[HSE06] alpha-Mg₂C₃, nickel-on-magnesium substitution (NiMg), x_Ni = 25%: computed widest gap near the Fermi level = 1.033 eV, computed gap between filled and empty levels = 0.000 eV
[r²SCAN] CsLi2H3O3 in P21/m: computed widest gap near the Fermi level = 5.125 eV, computed gap between filled and empty levels = 5.125 eV
[LDA] chalcopyrite AgGaS₂ in I4̄2d, tantalum-on-gallium substitution (TaGa), on 1 of 10 sublattice sites: computed widest gap near the Fermi level = 1.016 eV, computed gap between filled and empty levels = 0.000 eV; vs expt.: undoped AgGaS2 (chalcopyrite, I-42d): band gap = 2.7 eV (298 K)
[rVV10] monoclinic cadmium mercury telluride CdHgTe₂ in P2₁/c, neutral cadmium vacancy (VCd), 32 atoms/cell: computed widest gap near the Fermi level = 0.500 eV, computed gap between filled and empty levels = 0.500 eV
[r²SCAN] cubic magnesium carbide Mg₂C in Fm3̄m, palladium-on-magnesium substitution (PdMg), on 1 of 32 sublattice sites: computed widest gap near the Fermi level = 0.944 eV, computed gap between filled and empty levels = 0.000 eV
[HSE06] orthorhombic Ag₂FeGeSe₄ in Pmn2₁: computed widest gap near the Fermi level = 1.168 eV, computed gap between filled and empty levels = 1.168 eV, largest spin moment on one atom = 3.429 μB
[HSE06] SnGeSi6 in P3m1, neutral Ge-on-Sn antisite, 32-atom cell: computed widest gap near the Fermi level = 0.638 eV, computed gap between filled and empty levels = 0.638 eV
[PBEsol0] monoclinic cesium mercury selenide Cs₂Hg₃Se₄ in C2/m: computed widest gap near the Fermi level = 2.739 eV, computed gap between filled and empty levels = 2.739 eV; vs expt.: Cs2Hg3Se4 (Ibam): optical gap = 2.1 eV (at an unstated temperature)
[HSEsol] Na3TeH in Pm-3m, neutral Te vacancy, 40-atom cell: computed widest gap near the Fermi level = 1.358 eV, computed gap between filled and empty levels = 0.984 eV
[HSE06] LiAlP₂S₆, two-dimensional structure: computed widest gap near the Fermi level = 3.949 eV, computed gap between filled and empty levels = 3.949 eV
[DD-PBE0] monoclinic Cd₂SSe in Cm, neutral sulfur vacancy (VS) (site 2 of 2), 32 atoms/cell: computed widest gap near the Fermi level = 2.101 eV, computed gap between filled and empty levels = 2.101 eV
[revTPSS] Ge6TeSe5 in Cm: computed widest gap near the Fermi level = 0.369 eV, computed gap between filled and empty levels = 0.369 eV
[PBEsol+SOC] tetragonal CsNa₂SbSe₄ in I4̄2m, arsenic-on-selenium substitution (AsSe), on 1 of 16 sublattice sites (remark: doubtful): computed widest gap near the Fermi level = 0.812 eV
[PBEsol] Ba2In2O5 in Ima2: computed widest gap near the Fermi level = 0.974 eV, computed gap between filled and empty levels = 0.974 eV; vs expt.: optical gap = 2.94 eV (at an unstated temperature, by diffuse reflectance spectroscopy, on a polycrystal)
[HSE06] rhombohedral barium bismuth oxide BaBiO₃ in R3, antimony-on-bismuth substitution (SbBi) (site 2 of 2), on 1 of 8 sublattice sites: computed widest gap near the Fermi level = 2.816 eV, computed gap between filled and empty levels = 2.816 eV
[HSE06] orthorhombic zinc oxide ZnO in Pbca, neutral oxygen vacancy (VO), 32 atoms/cell: computed widest gap near the Fermi level = 2.950 eV, computed gap between filled and empty levels = 2.950 eV; vs expt.: undoped ZnO (P63mc): band gap = 3.2 eV (300 K)
[PBE0] monoclinic magnesium cadmium telluride MgCd₂Te₃ in P2₁, neutral cadmium vacancy (VCd) (site 1 of 2), 24 atoms/cell (remark: doubtful: the moment doesn't fit the electron count, so bands are partly filled on this k-mesh): computed widest gap near the Fermi level = 1.836 eV, computed gap between filled and empty levels = 0.000 eV, net spin moment of the cell = 0.500 μB, largest spin moment on one atom = 0.162 μB
[DD-r2SCANH] CdS in Cm, Hg substituting for Cd (site 6 of 6), 1 in 18: computed widest gap near the Fermi level = 2.350 eV, computed gap between filled and empty levels = 2.350 eV; vs expt.: undoped CdS (hexagonal, P63mc): band gap = 2.53 eV
[DD-PBE0] wurtzite InP in P6₃mc, antimony-on-phosphorus substitution (SbP), on 1 of 18 sublattice sites: computed widest gap near the Fermi level = 1.055 eV, computed gap between filled and empty levels = 1.055 eV; vs expt.: InP (P63mc): band gap = 1.42 eV (nanostructure, 300 K, photoluminescence)
[PBEsol] trigonal calcium silver selenide CaAg₂Se₂ in P3̄m1, bismuth-on-calcium substitution (BiCa), on 1 of 6 sublattice sites: computed widest gap near the Fermi level = 0.815 eV, computed gap between filled and empty levels = 0.000 eV
[r²SCAN] Ga6P2As3Sb in Pm, Si substituting for Ga (next to 1 As and 3 P), 1 in 12: computed widest gap near the Fermi level = 0.283 eV, computed gap between filled and empty levels = 0.000 eV
[PBEsol] AgInSe2O8 in C2/m, neutral O vacancy (site 3 of 3), 36-atom cell: computed widest gap near the Fermi level = 0.912 eV, computed gap between filled and empty levels = 0.912 eV
[HSE06] Ag4TeO4S in P213, Fe substituting for Ag (6-fold site), 1 in 16 (remark: doubtful): computed widest gap near the Fermi level = 0.771 eV
[HSE06] tetragonal cesium calcium hydride Cs₂CaH₄ in I4/mmm, neutral hydrogen vacancy (VH) (1-fold site), 35 atoms/cell: computed widest gap near the Fermi level = 2.827 eV, computed gap between filled and empty levels = 1.053 eV, net spin moment of the cell = 1 μB, largest spin moment on one atom = 0.030 μB
[DD-r2SCANH+SOC] monoclinic Ge₈SSe₃Te₄ in Pm, neutral tellurium vacancy (VTe) (site 1 of 4), 32 atoms/cell: computed widest gap near the Fermi level = 0.547 eV, computed gap between filled and empty levels = 0.547 eV
[DD-r2SCANH] rhombohedral manganese zinc tungsten oxide MnZn₂WO₆ in R3, neutral interstitial fluorine (Fᵢ), 40 atoms/cell (remark: not the ground state): computed widest gap near the Fermi level = 1.871 eV, computed gap between filled and empty levels = 1.871 eV, net spin moment of the cell = 19 μB, largest spin moment on one atom = 4.412 μB
[PBEsol] Cs2TaSI5 in I4mm: computed widest gap near the Fermi level = 0.790 eV, computed gap between filled and empty levels = 0.790 eV
[r2SCAN+SOC] monoclinic SiO₂ in C2/c, vanadium-on-silicon substitution (site 1 of 2), x_V = 16.7% (remark: doubtful): computed widest gap near the Fermi level = 2.920 eV; vs expt.: undoped SiO2 (phase not stated): band gap = 9.0 eV (indirect)
[N12] tetragonal BaSrAg₂Te₂F₂ in P4mm, sulfur-on-tellurium substitution (STe) (site 2 of 2), on 1 of 8 sublattice sites: computed widest gap near the Fermi level = 1.291 eV, computed gap between filled and empty levels = 1.291 eV
[HSE06] Al8GaB15P24 in P3m1: computed widest gap near the Fermi level = 0.879 eV, computed gap between filled and empty levels = 0.879 eV
[HSE06] zinc-blende BeSe: computed widest gap near the Fermi level = 3.494 eV, computed gap between filled and empty levels = 3.494 eV; vs expt.: band gap = 4.2 eV
[PBEsol] alpha-UO₃ in P3̄m1: computed widest gap near the Fermi level = 1.771 eV, computed gap between filled and empty levels = 1.771 eV; vs expt.: UO3 (P-3m1): band gap = 2.26 eV (film, UV-vis spectroscopy)